Computed values

formula & space group & system & experiment & method & remark & result \\
\hline
AsIn$_{5}$P$_{3}$Sb & Cm & - & - & DFT-r2SCAN & - & volume 28.0 Å³/atom \\
Hf$_{2}$IrNi$_{3}$ & R-3m & - & - & DFT-r2SCAN & doubtful & Drude plasma energy (mean over directions) 3.615 eV; Drude plasma energy (in the basal plane) 3.615 eV; Drude plasma energy (along c) 3.616 eV \\
I$_{4}$InNa$_{2}$Tl & P2/m & - & - & GAM & - & calculated band gap 2.37 eV \\
Sb$_{4}$Se$_{3}$ & Pnma & 2 GPa & - & r²SCAN+D3(BJ) & - & volume 29.1 Å³/atom \\
MgTe & R-3m & uniaxial [11-20] strain of +2%, laterally clamped & unstrained MgTe (F-43m): band gap = 3.6 eV & DSH & - & calculated smallest direct gap 3.576 eV \\
C$_{2}$Cr$_{4}$Ge$_{3}$La$_{2}$Si & I4mm & - & - & LDA+SOC & doubtful: it includes the strain energy of another functional's geometry & energy of mixing from LaCr2Si2C and LaCr2Ge2C in the P4/mmm structure 12.86 meV/atom \\
IrNbP & P-62m & - & - & PBEsol+DMFT & - & calculated band gap 0.00 eV \\
Ag$_{4}$CaCd & F-43m & - & - & DFT-r2SCAN & - & density 7.936 g/cm³; mean distance to the nearest neighbour 2.941 Å; lattice constant a 7.877 Å; mean distance from the Cd site to its 16 nearest neighbours 3.301 Å \\
IrSn & Cmcm & - & - & DFT-HSE06 & - & calculated band gap 0.00 eV \\
SnGeBi2Te5 & R3m & +0.8% uniaxial strain along [1-100] & - & rVV10 & - & volume 34.8 Å³/atom \\
Al$_{2}$InZn$_{2}$ & I4/mmm & - & - & DFT-PBEsol & - & lowest optical phonon at the zone centre (negative if imaginary) 71.92 cm⁻¹; resistivity from phonons at 300 K (in the basal plane) 5.926 μΩ cm; resistivity from phonons at 300 K (along c) 16.70 μΩ cm; electron-phonon coupling constant λ 0.447; electrons' mean free path at 300 K 14.21 nm \\
AgLiPd$_{2}$Ti$_{2}$ & Amm2 & - & - & MACE-MPA-0 (machine-learned potential) & - & shear modulus (Hill average) 36.75 GPa; Young's modulus (Hill average) 99.39 GPa; Poisson's ratio (Hill average) 0.352; longitudinal speed of sound in a polycrystal 4.686 km/s; transverse speed of sound in a polycrystal 2.237 km/s; elastic Debye temperature 297.5 K \\
Cs4Mg2Cd2As3P & Fmm2 & - & - & DFT-r2SCAN & - & volume 31.0 Å³/atom \\
GaInK$_{2}$O$_{4}$ & P2/m & - & - & evGW0@r²SCAN & - & calculated smallest direct gap 4.773 eV \\
Ta2Nb2V2AsP5 & Cm & - & - & vdW-DF3-opt2 & - & density of states within about 0.4 eV of the Fermi level 0.337 states/eV per atom \\
GdO$_{2}$Sc & R-3m & 8 GPa & - & DFT-PBEsol & - & volume 16.0 Å³/atom \\
Ba$_{2}$GeO$_{4}$ & I4/mmm & - & Ba2GeO4 (orthorhombic, Pnma): refractive index = 1.87 (at 589 nm, greatest principal value) & PBEsol+D3(BJ) & - & mean electronic relative permittivity 4.548; long-wavelength refractive index (mean over directions) 2.133; birefringence (extraordinary less ordinary index) -0.035 \\
Bi$_{4}$Cs$_{3}$Mg$_{4}$Rb & I4mm & - & - & DFT-r2SCAN & - & hole mass (harmonic mean over directions) 0.445 m_e; highest zone-centre vibration of the computed cell 241.6 cm⁻¹; energy of mixing from CsMgBi and RbMgBi in the P4/nmm structure 1.933 meV/atom \\
ordered RuAl$_{2.25}$In$_{0.75}$ & P2/m & - & - & DFT-r2SCAN & - & mean distance from In to its 2 nearest neighbours 2.607 Å; mean distance from Al to its 2 nearest neighbours 2.508 Å \\
Nb$_{3}$Pd$_{2}$ & I4/mmm & -1.5% (001) biaxial strain & - & DFT-r2SCAN & without LO-TO splitting & highest zone-center phonon 234 cm-1 \\
CaGa$_{6}$Pt & P4/mmm & - & - & optB86b-vdW & doubtful: it includes the strain energy of another functional's geometry & formation energy -0.47 eV/atom \\
Mg2CdHg2Te5 & R3m & - & - & DFT-PBEsol & - & hole mass (harmonic mean over directions) 0.129 m_e \\
SrPdRhGe2 & I-4m2 & cell parameters taken from CaPdRhGe2 & - & DFT-PBEsol & - & resistivity at 300 K 27.4 μΩ cm \\
Ba$_{2}$O$_{4}$Ta & I4/mmm & 6 GPa & - & SevenNet-0 (machine-learned potential) & - & volume 15.7 Å³/atom \\
GeRu$_{6}$Si$_{2}$ & P-62m & - & - & OFR2 & - & formation energy -0.14 eV/atom \\
SSn$_{6}$Te$_{5}$ & C2/m & - & - & DFT-HSE06 & doubtful: it includes the strain energy of another functional's geometry & formation energy -0.26 eV/atom \\
Ag$_{2}$BeS$_{4}$Si & I-4 & - & - & DD-r²SCANH & - & calculated smallest direct gap 3.988 eV \\
Ba$_{2}$Mg$_{2}$OSb$_{2}$ & P6$_{3}$/mmc & - & - & TASK & - & electron effective mass 0.32 m_e \\
BeS$_{2}$SeTeZn$_{3}$ & Pmm2 & - & - & DFT-HSE06 & - & bulk modulus 66 GPa \\
SbTe$_{2}$Y$_{3}$ & P-3m1 & - & - & DFT-PBEsol & - & calculated band gap 0.00 eV \\
BaMg$_{3}$Te$_{4}$ & P6$_{3}$/mmc & - & - & DFT-PBEsol & - & formation energy -1.02 eV/atom \\
PtS$_{3}$TeZr & P3m1 & - & - & DFT-HSE06 & - & density of states within about 0.2 eV of the Fermi level 0.137 states/eV per atom \\